Task: estimate the PBE result for the neutral O self-interstitial in nickel monoxide (NiO) (R3̄m) (simulation box of 28 atoms).
Answer: largest shift of a host atom 0.704 Å

Q: What does PBE give for diamond cubic elemental silicon?
A: The volume is 20.7 Å³/atom.
Experiment gives Si (Fd-3m) a volume of 20.02 Å³/atom (300 K, diffraction).

Task: estimate the PBE result for the (112̄0) facet of ordered Mg₀.₅Hg₀.₅S (R3m) (film thickness 4.1 Å).
Answer: electron affinity 3.65 eV

Task: estimate the PBEsol result for NbTaMgO₆ (P4̄2₁m).
Answer: lattice constant a 4.727 Å, lattice constant c 9.165 Å, density 6.392 g/cm³, mean distance to the nearest neighbour 1.987 Å and shortest distance between two atoms 1.966 Å